Calculated properties

[PET-OMat-S (machine-learned potential)] Cd3BeS2Te2 [Pm]: average volume per atom = 27.6 Å³ per atom
[LDA] Ca2GeS3 [C2/c, monoclinic]: average volume per atom = 20.9 Å³ per atom
[GFN1-xTB (tight binding)] Be4CdTe5 [I-4m2, tetragonal]: average volume per atom = 23.6 Å³ per atom
[r²SCAN] Sr2GeO4 [Ama2]: average volume per atom = 15.6 Å³ per atom
[rev-vdW-DF2] InSeCl7 [P1, triclinic], at 3 GPa: average volume per atom = 24.3 Å³ per atom
[PET-OMat-S (machine-learned potential)] TaGe2 [P4/nmm, tetragonal]: average volume per atom = 17.3 Å³ per atom; vs expt.: TaGe2 (P6222): volume = 15.79 Å³/atom (diffraction)
[GGA-PBEsol] Hf4Ru3Zn [P4/mmm], at 2 GPa: average volume per atom = 16.5 Å³ per atom
[MS-B86bl] Hg2PoTe [P4/mmm], +3% uniaxial strain along [110]: average volume per atom = 29.2 Å³ per atom
[PET-OMat-S (machine-learned potential)] Li3AuZn [C2/c]: average volume per atom = 15.3 Å³ per atom
[r2SCAN+rVV10] Pb3O4 [Pbam, orthorhombic], -0.5% uniaxial strain along [100]: average volume per atom = 16.4 Å³ per atom; vs expt.: unstrained Pb3O4 (P42/mbc): volume = 18.20 Å³/atom (293 K, diffraction)
[PET-OMAD-S (machine-learned potential)] ZrTi2C3 [Immm, orthorhombic]: average volume per atom = 10.9 Å³ per atom
[r2SCAN-L] ScPt6Ag [P4/mmm, tetragonal], -0.8% biaxial strain in the (001) plane: average volume per atom = 16.0 Å³ per atom
[r²SCAN] MgAuAs [P63/mmc, hexagonal]: average volume per atom = 19.8 Å³ per atom
[MACE-MPA-0 (machine-learned potential)] Nb2W3Mo4 [P-3m1, trigonal]: average volume per atom = 16.3 Å³ per atom
[r²SCAN] Ga4TiO8 [C2/m, monoclinic]: average volume per atom = 11.2 Å³ per atom
[GGA-PBEsol] V2W3Sn [Cmmm, orthorhombic]: average volume per atom = 15.4 Å³ per atom
[r²SCAN] NiGaF5 [Immm, orthorhombic]: average volume per atom = 12.3 Å³ per atom
[r²SCAN] HgTe [P63/mmc, hexagonal], at 1 GPa (remark: doubtful: it relaxed to a cell whose proportions differ from the given one's by over 8%): average volume per atom = 35.0 Å³ per atom; vs expt.: HgTe (F-43m) at ambient pressure: volume = 33.70 Å³/atom (diffraction)
[GGA-PBEsol] Na2SrMnP2O8 [P-3m1, trigonal]: average volume per atom = 12.1 Å³ per atom
[r²SCAN] SbInF6 [R-3, rhombohedral], -1.5% biaxial strain in the (0001) plane: average volume per atom = 15.7 Å³ per atom
[PET-OMat-S (machine-learned potential)] Ta3Zr3VBi2 [P-62m, hexagonal]: average volume per atom = 21.1 Å³ per atom
[GFN1-xTB (tight binding)] NbMoS4 [P2/m, monoclinic]: average volume per atom = 17.0 Å³ per atom
[r²SCAN] Mg3Hg3Se4Te2 [P3m1, trigonal]: average volume per atom = 30.1 Å³ per atom
[PET-OMat-S (machine-learned potential)] ordered Hf0.5Ti0.5MoSi2 [Pmm2, orthorhombic]: average volume per atom = 15.6 Å³ per atom
[HSE] Ni4AgPdSn8 [C2/m, monoclinic], -2% biaxial strain in the (001) plane: average volume per atom = 18.9 Å³ per atom
[MACE-MPA-0 (machine-learned potential)] Fe3B [Pnma, orthorhombic], +1% uniaxial strain along [001]: average volume per atom = 9.8 Å³ per atom
[LDA] In2Bi3Sb [P-6m2, hexagonal], -4.5% uniaxial strain along [0001] (remark: doubtful: the k-mesh, or the interpolation on it, may be too coarse): average volume per atom = 27.6 Å³ per atom
[rVV10] C4Br2F6Te [C2/c], at 4.5 GPa: average volume per atom = 14.8 Å³ per atom
[r2SCAN+rVV10] Co4IrNiAl6 [P4mm] (remark: doubtful): average volume per atom = 11.8 Å³ per atom
[GGA-PBEsol] Ti4NbMo3Fe4 [P2/m, monoclinic], at 16 GPa: average volume per atom = 13.4 Å³ per atom
[GAM] Ti2PtAl3 [P63/mmc, hexagonal]: average volume per atom = 15.5 Å³ per atom
[PBEsol+D3] K3Cl2Br [P-3m1]: average volume per atom = 31.9 Å³ per atom